{"compound": "powellite (CaMoO4)", "system": "Cu substituting for Ca, 1/4 substitution", "method": "CAM-B3LYP", "remark": "doubtful", "calculated largest energy gap near the Fermi level [eV]": 6.484, "expt.": "undoped CaMoO4 (I41/a): band gap 4.76 eV (single crystal, optical absorption edge)"}
{"compound": "delafossite ScCuO2", "space_group": "R-3m", "system": "Mn substituting for Sc, 1 in 13", "method": "DD-RSH-CAM", "total spin magnetic moment of the cell [μ_B]": 4}
{"compound": "AcCd2BiO6", "space_group": "R3", "system": "Au substituting for Cd (site 2 of 2), 1/6 substitution", "method": "PET-OMat-S+D3(BJ) (machine-learned potential)", "energy of substitution [eV]": 2.9}
{"compound": "Sn2Ge5", "space_group": "Cm", "system": "P substituting for Ge (site 3 of 10), 1/30 substitution", "method": "DFT-r2SCAN", "remark": "doubtful", "energy of substitution [eV]": 0.2}
{"compound": "Pt5Al", "space_group": "P4/mmm", "system": "neutral Pt-site vacancy (site 2 of 3), 54-atom simulation cell, Al-rich chemical potentials", "method": "DFT-PBEsol", "formation energy [eV]": 1.0}
{"compound": "RbY2TlS4", "space_group": "P-6m2", "system": "(11-20) slab, film 4.0 angstroms in thickness", "method": "DFT-PBEsol", "ionisation energy [eV]": 5.3}
{"compound": "ZrS2", "system": "V substituting for Zr in a sheet, 25% V", "method": "DFT (LDA)", "total spin magnetic moment of the cell [μ_B]": 1, "highest spin moment of any atom [μ_B]": 1.179}
{"compound": "Li2CaAg2As2", "space_group": "R-3m", "system": "neutral Ag-site vacancy, calculated in a cell of 28 atoms", "method": "MS-B86bl", "DOS near EF (about ±0.4 eV) [states/eV per atom]": 0.127}
{"compound": "CsCl-type CaPd", "space_group": "Pm-3m", "system": "(110) surface, 12.3 Å film", "method": "r²SCAN+D3(BJ)-ATM", "γ_surf [J/m2]": 0.9}
{"compound": "Cd2ZnTe3", "space_group": "Cc", "system": "As substituting for Te (site 2 of 3), 1/18 substitution", "method": "DFT-PBEsol", "remark": "doubtful", "energy of substitution [eV]": 1.3}
{"compound": "Ba2Au6Ge3", "space_group": "P-62m", "method": "DFT-PBEsol", "C33 [GPa]": 95.88, "C44 [GPa]": 1.74, "VRH Poisson's ratio": 0.428}
{"compound": "FePt4", "space_group": "I4/m", "system": "(100) slab, film 6.1 angstroms in thickness", "method": "DFT-r2SCAN", "γ_surf [J/m2]": 2.3}